HfNb₄Ir₅ in P4/mmm; r2SCAN (remark: metallic, and in good metals electrons carry most of the heat); B/G ratio 2.63; longitudinal sound velocity vL 5.05 km s⁻¹; sound velocity vT (shear mode) 2.54 km s⁻¹; mean sound speed 2.85 km s⁻¹; θ_Debye 336 K; lower limit of lattice thermal conductivity 0.88 W/m-K
La₄NS₃ in I4/mmm; r2SCAN; plasma energy 4.77 eV; RMS Fermi velocity 6.87 ×10⁵ m/s; ρ0 × λ 15.5 ×10⁻¹⁶ Ω m²; lowest plasma frequency ωp 4.26 eV; largest intraband plasma frequency 5.01 eV; ρλ product along the best axis 14.1 ×10⁻¹⁶ Ω m²
IrAu₂Zn₈ in Immm; r2SCAN; theoretical bandgap 0.00 eV
LaAgCu2F8 in I-4; r2SCAN+U; electron occupation of the 4d subshell per silver atom 9.9; Ag 4d-band center vs. VBM (occupied states) -0.45 eV; electron occupation of the 5d subshell per lanthanum atom 0.9; La 5d-band center vs. VBM (occupied states) -4.49 eV; electron occupation of the 4f subshell per lanthanum atom 0.2; La 4f-band center vs. VBM (occupied states) -3.67 eV
NbWMoMn in F-43m; r2SCAN; electron occupation of the 3d subshell per manganese atom 5.9; centroid of the occupied Mn 3d PDOS (EF = 0) -2.01 eV
Sc₈In in I4/mmm; r2SCAN; net magnetization 0.00 μB/atom
ZrFe₆Ge₆ in Immm; r2SCAN; maximum spin moment within an atomic sphere 2.52 Bohr magnetons; min E(other magnetic orders) − min E(altermagnetic orders) -165 meV per magnetic atom [experiment: ZrFe6Ge6 (P6/mmm): ordered moment 1.96 μB (for Fe, 2 K, powder neutron diffraction)]
NbGe in P2₁3; r2SCAN; bulk elastic modulus 170 GPa
Y₅Ni₂Au₂ in Cmce; r2SCAN; Y 4d partial density of states at the Fermi level per eV per Y atom 0.79; Ni 3d partial density of states at the Fermi level per eV per Ni atom 0.28; Au 5d partial density of states at the Fermi level per eV per Au atom 0.051
RbSc₅Te₈ in C2/m; r2SCAN+rVV10; theoretical bandgap 0.59 eV
PbAlSbO₆ in P3̄1c; r2SCAN shifted to the HSE06 gap; theoretical excess of the optical onset over the energy gap 0.13 eV; direct optical absorption onset E_onset at 10 μm⁻¹ 4.18 eV; direct optical absorption coefficient α at λ = 589 nm 1.3 per μm; limiting efficiency of a 0.5-micrometre-thick solar cell based on the direct absorption spectrum 18.7 %
La₂Ir₄CuSi₃ in P4̄m2; r2SCAN; volume-normalised absorption cross-section of a small spherical particle in water over 400–700 nm 15 μm²/μm³; volume-normalised absorption cross-section of a small spherical particle in water over 700–1350 nm 4.5 μm²/μm³
Ba5Ir2 in C2/c; r2SCAN; density of states at the Fermi energy including spin-orbit interaction 0.62 per eV per atom
otavite (CdCO3) in R-3c; r2SCAN; me* in the ab plane 0.45 mₑ; electron effective mass along [001] 1.6 mₑ
KPbBiBr₆ in P3̄1c; r2SCAN+rVV10; Vzz(K) 0.182 ×10²¹ V/m²; EFG asymmetry parameter η at the K site 0.00; K quadrupolar coupling constant CQ (absolute value) 0.266 MHz; highest-frequency K NQR line 0.133 MHz; Vzz(Pb) 3.06 ×10²¹ V/m²; EFG asymmetry parameter η at the Pb site 0.00
ZrCoGe₂ in P4/nmm; r2SCAN; elastic stiffness C11 212 GPa; elastic stiffness C12 67.1 GPa; elastic stiffness C13 81.7 GPa; elastic stiffness C33 179 GPa; elastic stiffness C44 101 GPa; elastic stiffness C66 112 GPa
Pd₃In₂Bi₂ in R3̄m; r2SCAN+rVV10; Bader partial charge averaged over Pd sites -0.58 e; Bader partial charge averaged over In sites 0.63 e; Bader partial charge averaged over Bi sites 0.24 e
V2IrPd in P4/mmm; r2SCAN; width of the photon-energy range with hyperbolic dispersion 0.00 eV; ⟨ε2^inter⟩ (800–2500 nm) 49
La₂PtAu in P2₁/m; r2SCAN; real part ε1 of the complex permittivity for 633 nm light -5.3; imaginary part of the relative permittivity at 633 nm 10
LaRhGa₄ in Cmcm; r2SCAN; nearest-neighbour Rh–Ga distance 2.41 Å; smallest gallium–gallium separation d_min 2.60 Å; nearest-neighbour La–Ga distance 3.03 Å
Y₇RuBr₁₂ in R3̄; r2SCAN+rVV10; electron occupation of the 4d subshell per yttrium atom 1.8; centroid of the occupied Y 4d PDOS (EF = 0) -3.39 eV; electron occupation of the 4d subshell per ruthenium atom 7.3; centroid of the occupied Ru 4d PDOS (EF = 0) -2.50 eV; electron occupation of the 4p subshell per bromine atom 5.4; centroid of the occupied Br 4p PDOS (EF = 0) -5.51 eV
Nb₂Te₄O₁₃ in P1̄; r2SCAN; rigidity modulus 35.7 GPa; E 84.4 GPa; Poisson's ratio 0.18; density 5.37 g/cm3; bulk modulus of elasticity 43.0 GPa; A^U 1.2
Sc₄Zr in Cmmm; r2SCAN; plasma energy 1.43 eV; RMS Fermi velocity 1.47 ×10⁵ m/s; ρ0 × λ 38.7 ×10⁻¹⁶ Ω m²; lowest plasma frequency ωp 1.30 eV; largest intraband plasma frequency 1.55 eV; ρλ product along the best axis 32.5 ×10⁻¹⁶ Ω m²
TiTa₂O₆ in C2/m; r2SCAN+U; electronic density of states at the Fermi level N(EF) 0.25 per eV per atom